Computed values

r2SCAN predicts that IrAlO4 (space group I41md) has a volume per atom of 10 Å³ per atom.
r2SCAN gives Zr3Si5C8 (space group P3m1) a volume per atom of 13 Å³ per atom.
HSE06 gives cubic antiperovskite Ca3GeO (space group Pm-3m) a volume per atom of 21 Å³ per atom. Experimentally, it has a volume of 21.14 Å³/atom (diffraction).
MACE-MPA-0 (machine-learned potential) gives TiAu4 (space group Pnma) (under biaxial strain of -0.75% in the (001) plane) a volume per atom of 17 Å³ per atom.